Crystal, Symmetry, Case, Theory, Result, lab value
KYS2, #166, -, PBE, lattice parameter a 4.051 Å; unit-cell edge length c 22.09 Å; D_calc 3.047 g cm⁻³; mean nearest-neighbor separation 2.880 Å, "a = 4.022, c = 21.884 Å (293 K, diffraction)"
NiWO3F2, #63, -, PBE+U, lattice parameter a 3.699 Å; lattice constant b 10.20 Å; unit-cell edge length c 9.762 Å, -
In2GaP2As, #44, +0.75% biaxial strain in the (001) plane, PBE, lattice parameter a 4.179 Å; lattice constant b 4.196 Å; unit-cell edge length c 17.58 Å; D_calc 4.699 g cm⁻³; mean nearest-neighbor separation 2.524 Å; min. In–1NN distance 2.574 Å, -
rhombohedral cesium germanium bromide, -, +2% biaxial strain in the (0001) plane, PBE, lattice parameter a 8.206 Å; unit-cell edge length c 10.16 Å; D_calc 3.742 g cm⁻³; mean nearest-neighbor separation 2.875 Å; min. Ge–1NN distance 2.566 Å; longest Ge–neighbour distance in the first coordination sphere 2.566 Å, "unstrained CsGeBr3 (R3m): a = 7.905, c = 9.976 Å (powder X-ray diffraction)"
TaNbV2O10, #6, +2.4% biaxial strain in the (100) plane, r2SCAN, lattice parameter a 3.883 Å; lattice constant b 3.802 Å; unit-cell edge length c 12.64 Å; D_calc 4.766 g cm⁻³; mean nearest-neighbor separation 1.788 Å; longest V–neighbour distance in the first coordination sphere 2.157 Å, -
Ag5LiF6, P-3m1, -1% biaxial strain in the (0001) plane, PBE, lattice parameter a 3.111 Å; unit-cell edge length c 19.57 Å; D_calc 6.684 g cm⁻³; mean nearest-neighbor separation 2.395 Å; min. Ag–1NN distance 2.492 Å; longest Ag–neighbour distance in the first coordination sphere 2.522 Å, -
MgZn5O6, #8, -2.4% uniaxial strain along [100], PBE, lattice parameter a 16.63 Å; lattice constant b 3.323 Å; unit-cell edge length c 5.302 Å; D_calc 5.070 g cm⁻³; mean nearest-neighbor separation 1.989 Å; min. Mg–1NN distance 1.976 Å, -
PbSnSe2, P4/mmm, -, PBE, lattice parameter a 4.339 Å; unit-cell edge length c 6.130 Å; D_calc 6.962 g cm⁻³; mean nearest-neighbor separation 3.065 Å, -
GeSi2O6, #5, -, PBE, lattice parameter a 8.806 Å; lattice constant b 4.999 Å; unit-cell edge length c 5.573 Å; D_calc 3.043 g cm⁻³; mean nearest-neighbor separation 1.645 Å; β angle of the conventional unit cell 90.66 °, -
FeIr2Sn7, Fmm2, -, PBE, lattice parameter a 9.477 Å; lattice constant b 13.30 Å; unit-cell edge length c 13.30 Å, -
HgZn5S4Se2, Cm, +1.5% biaxial strain in the (001) plane, r2SCAN, lattice parameter a 20.82 Å; lattice constant b 3.963 Å; unit-cell edge length c 6.395 Å; D_calc 5.121 g cm⁻³; mean nearest-neighbor separation 2.387 Å; min. Hg–1NN distance 2.533 Å, -
Pb3Cd3S2Se4, P4mm, -, r2SCAN, lattice parameter a 4.204 Å; unit-cell edge length c 17.39 Å; D_calc 7.231 g cm⁻³; mean nearest-neighbor separation 2.780 Å, -
ordered GeS1.75Se0.25, #156, +1% biaxial strain in the (0001) plane, PBE+D3(BJ), lattice parameter a 3.468 Å; unit-cell edge length c 22.93 Å; D_calc 4.128 g cm⁻³; mean nearest-neighbor separation 2.441 Å; min. S–1NN distance 2.432 Å; longest S–neighbour distance in the first coordination sphere 2.436 Å, -
Ta3Al3C5, #194, at 5 GPa, PBEsol, lattice parameter a 3.221 Å; unit-cell edge length c 26.42 Å; D_calc 9.565 g cm⁻³; mean nearest-neighbor separation 2.068 Å, -
Ag3Cu3Sn2, Pm, +1.6% biaxial strain in the (001) plane, r2SCAN, lattice parameter a 4.937 Å; lattice constant b 4.508 Å; unit-cell edge length c 6.005 Å; D_calc 9.341 g cm⁻³; mean nearest-neighbor separation 2.709 Å; min. Cu–1NN distance 2.610 Å, -
10H-ZnS, P63mc, -1.5% uniaxial strain along [11-20], PBEsol, lattice parameter a 3.789 Å; unit-cell edge length c 31.02 Å; D_calc 4.239 g cm⁻³; mean nearest-neighbor separation 2.312 Å; min. S–1NN distance 2.312 Å; longest S–neighbour distance in the first coordination sphere 2.321 Å, "unstrained ZnS (phase not stated): density = 4.1 g/cm³ (Ag-activated, small amount); unstrained ZnS (wurtzite 10H, P63mc): a = 3.824, c = 31.2 Å"
Zn2CrNi3O8, #166, -, PBE+U, lattice parameter a 5.910 Å; unit-cell edge length c 14.54 Å, -
CdInAlO4, R3m, at 6 GPa, PBE, lattice parameter a 3.311 Å; unit-cell edge length c 27.06 Å; D_calc 6.168 g cm⁻³; mean nearest-neighbor separation 1.994 Å; min. O–1NN distance 1.839 Å; longest O–neighbour distance in the first coordination sphere 2.211 Å, -
GaGeSiO6, #3, +1.5% biaxial strain in the (010) plane, LDA, lattice parameter a 5.318 Å; lattice constant b 5.796 Å; unit-cell edge length c 5.366 Å; D_calc 3.039 g cm⁻³; mean nearest-neighbor separation 1.666 Å; min. Si–1NN distance 1.604 Å, -
Cu2CoZr2F14, #12, -, PBE+U, lattice parameter a 9.056 Å; lattice constant b 6.469 Å; unit-cell edge length c 9.145 Å; β angle of the conventional unit cell 93.10 °, -
LiCu3Mn2F12, Cmmm, -, PBE+U, lattice parameter a 6.664 Å; lattice constant b 6.742 Å; unit-cell edge length c 9.595 Å, -
BiSbAs2O8, #6, +2% uniaxial strain along [001], rVV10, lattice parameter a 4.788 Å; lattice constant b 7.237 Å; unit-cell edge length c 5.314 Å; D_calc 5.524 g cm⁻³; mean nearest-neighbor separation 1.792 Å; min. O–1NN distance 1.701 Å, -
BaZn2Sn2, #129, +1% biaxial strain in the (001) plane, PBEsol, lattice parameter a 4.781 Å; unit-cell edge length c 10.99 Å; D_calc 6.686 g cm⁻³; mean nearest-neighbor separation 2.885 Å; min. Zn–1NN distance 2.651 Å; longest Zn–neighbour distance in the first coordination sphere 2.802 Å, "unstrained BaZn2Sn2 (CaBe2Ge2 type, P4/nmm): density = 6.63 g/cm³ (measured density); unstrained BaZn2Sn2 (P4/nmm): a = 4.69, c = 11.33 Å (diffraction)"
In3AlP2Sb2, #160, +1% uniaxial strain along [11-20], PBEsol, lattice parameter a 4.300 Å; unit-cell edge length c 42.53 Å; D_calc 4.917 g cm⁻³; mean nearest-neighbor separation 2.609 Å; min. Sb–1NN distance 2.668 Å; longest Sb–neighbour distance in the first coordination sphere 2.785 Å, -